rock-salt KF, (001) surface, thickness t = 8.1 Å by PBE0@PBE → electron affinity χ 0.43 eV
θ-Al2O3, neutral Al vacancy defect (Vac_Al) (6-fold site), aluminum-rich, 30 atoms/cell by PBE+D3 (remark: doubtful: it includes the strain energy of another functional's geometry) → formation energy E_f 12.35 eV
CdBiO2Br (P21/m), (010) surface, 8.4 Å film by hybrid DFT (HSE06) → calculated minimum direct band gap 4.060 eV
rhombohedral Mn2Co4GaSi (R-3m, no. 166) by DFT-PBEsol → near-Fermi-level density of states (DOS, window half-width ≈ 0.4 eV) 0.448 states/eV per atom, spin polarisation of the electronic states near the Fermi level 72.62 %, largest local spin magnetic moment μ_spin 2.671 Bohr magnetons
orthorhombic HfNbTiGeO8 (P222, no. 16) by DFT-PBEsol → mean atomic volume 10.0 A^3/atom
rutile-type CaBr2 by MACE-MPA-0 (machine-learned potential) → mean atomic volume 34.7 A^3/atom [experiment: CaBr2 (Pnnm): volume = 32.74 Å³/atom (diffraction)]
monoclinic CoGe (C2/m), (100) surface, 17.1 Å film by DFT-PBEsol → E_vac − EF 4.57 eV
rhombohedral HfZrCN (R3m, no. 160), (11-20) surface, thickness t = 9.7 Å by DFT-PBE (remark: doubtful: it includes the strain energy of another functional's geometry) → surface energy 3.23 J/m²
orthorhombic HfTiSi2 (Pmn2_1, no. 31) by DFT (r2SCAN) (remark: doubtful: it includes the strain energy of another functional's geometry) → enthalpy of formation -0.82 eV/atom
Ni2GeSi (Pmn21), (100) surface, 6.8 Å film by RPBE → E_vac − EF 4.47 eV
MoReS2Te2 (Imm2) by revTPSS → near-Fermi-level density of states (DOS, window half-width ≈ 0.4 eV) 0.421 states/eV per atom
tetragonal MnAu2 (I4/mmm, no. 139), neutral Au-on-Mn antisite defect (Au_Mn), manganese-rich, 27 atoms/cell by MACE-MPA-0 (machine-learned potential) → formation energy E_f 0.88 eV
3C-Ag, (111) surface, thickness t = 7.2 Å by DFT-PBE (remark: doubtful) → near-Fermi-level density of states (DOS, window half-width ≈ 0.2 eV) 0.309 states/eV per atom
cubic Na3Bi, (110) surface, thickness t = 10.7 Å by DFT-PBEsol → E_vac − EF 3.28 eV
tetragonal In3Ag (I4/mmm, no. 139) by DFT-PBE → near-Fermi-level density of states (DOS, window half-width ≈ 0.4 eV) 0.427 states/eV per atom
orthorhombic CoCuInSb (Pmn2_1, no. 31) by DFT (r2SCAN) → enthalpy of formation 0.05 eV/atom